crystal	space group	case	functional	remark	result	expt.
AlIrRuTi	P4mm	-	PET-MAD-S 1.6 (machine-learned potential)	-	volume 14.1 Å³/atom	-
VGaC2 (11-20)	R3m	8.2 Å slab	PET-OMat-S (machine-learned potential)	-	surface energy 1.68 J/m2	-
PbBr2	-	2D slab	DFT-PBE	-	electron affinity 4.28 eV	-
Ga3PtY	I-4m2	-	DFT (LDA)	-	density of states within about 0.4 eV of the Fermi level 0.388 states/eV per atom	-
PdRuGdSi2	I-4m2	neutral silicon on the palladium site (SiPd), 25-atom cell, μi = μi(pure element)	DFT-r2SCAN	doubtful: it includes the strain energy of another functional's geometry	defect formation energy 2.06 eV	-
orthorhombic PdS2	-	2D slab, 4 monolayers	optB88-vdW	-	ionization energy 5.10 eV	-
NiPtGeSi (110)	P4mm	9.5 Å slab	DFT-PBE	-	density of states within about 0.2 eV of the Fermi level 0.262 states/eV per atom	-
CoNiAs2	Pnnm	(001) surface, 5.4 Å film	DFT-PBEsol	doubtful: it includes the strain energy of another functional's geometry	surface energy 1.41 J/m2	-
Pt3Ag2	C2/m	Cd substituting for Ag, 25% Cd	DFT-r2SCAN	-	lattice constant a 8.781 Å; lattice constant b 4.040 Å; lattice constant c 6.249 Å; mean distance from the doped site to its 12 nearest neighbours 2.853 Å; change in volume per atom 1.134 %	-
SnSSe	Cm	2D slab, 2 monolayers	PBE+D3(BJ)	-	cleavage energy 0.35 J/m2	-
NiPd2RuSi8	Cm	-	MACE-MPA-0 (machine-learned potential)	-	volume 15.3 Å³/atom	-
O3-CoNaO2	R-3m	-	DFT (LDA)	-	volume 8.9 Å³/atom	-
BiTaS2Se2	Cm	-	PBE+D3(BJ)	-	mean spacing of the layers 6.028 Å	-
SnO2	Cmmm	neutral oxygen vacancy (VO) (site 2 of 2), -2.4% biaxial (110) strain, 24-atom supercell, O-rich conditions	MACE-MPA-0+D3(BJ) (machine-learned potential)	-	defect formation energy 4.75 eV	-
FeI2	P-3m1	-	rev-vdW-DF2	-	density of states within about 0.4 eV of the Fermi level 1.031 states/eV per atom; largest spin moment on one atom 3.339 μB	ordered moment 3.7 μB (for Fe)
GaInSe2	R3m	lead dopant on an indium site (PbIn), sublattice concentration 1/7	PBE+D3(BJ)	-	lattice constant a 3.915 Å; lattice constant c 24.43 Å; mean distance from the doped site to its 4 nearest neighbours 2.800 Å; change in volume per atom 1.413 %	-